compound & symmetry & method & remark & DOS within ~0.2 eV of EF [states/eV per atom] & spin polarization around the Fermi energy [%] & highest spin magnetic moment among all atomic sites [μB] & lab value \\
\hline
tetragonal Mn2P (dimanganese phosphide) & P4/nmm & TASK & not the ground state & 0.589 & -1.49 & 3.629 & Mn2P (P-62m): ordered moment = 0.84 μB (for Mn, the largest, on two thirds of the pyramidal Mn, by neutron diffraction, on a polycrystal) \\